According to DFT (r2SCAN), calcium pyroniobate [#12] has a volume of 16.0 Å³ per atom. Measurements on Ca2Nb2O7 (Pna21) find a volume of 12.72 Å³/atom (diffraction).
According to r2SCAN+rVV10, diantimony triselenide [#167] has a volume of 29.8 Å³ per atom. Experimentally, Sb2Se3 (Pnma) has a volume of 27.09 Å³/atom (diffraction).
At the r2SCAN+rVV10 level, RbPrTe4 [P4/nbm] shows a volume of 36.6 Å³ per atom. Measurements on it find a volume of 36.39 Å³/atom (diffraction).
At the r2SCAN+U level, Co(SO₄)F [#2] shows a volume of 12.0 Å³ per atom.
At the DFT (r2SCAN) level, NdOCl [P4/nmm] shows a volume of 18.6 Å³ per atom. Experiment gives it a volume of 18.25 Å³/atom (diffraction).
According to DFT (r2SCAN), LaAuOSe [#67] has a volume of 20.8 Å³ per atom.
At the DFT (r2SCAN) level, BaMgPF [#129] shows a volume of 22.2 Å³ per atom.
According to DFT (r2SCAN), Pr₃RuO₇ [#38] has a volume of 14.3 Å³ per atom. In the lab, Pr3RuO7 (Cmcm) shows a volume of 13.87 Å³/atom (diffraction).
According to r2SCAN+U, NaV2O5 [Pmmn] has a volume of 12.2 Å³ per atom. Experiment gives it a volume of 12.12 Å³/atom (diffraction).
At the DFT (r2SCAN) level, Eu₂VO₄ [#139] shows a volume of 12.8 Å³ per atom. In experiments on it, the volume is 13.22 Å³/atom (diffraction).
At the DFT (r2SCAN) level, MgCd2O3 [Cc] shows a volume of 14.6 Å³ per atom.
According to DFT (r2SCAN), cubic double perovskite barium zinc tungstate has a volume of 13.4 Å³ per atom. Experimentally, it has a volume of 13.37 Å³/atom (diffraction).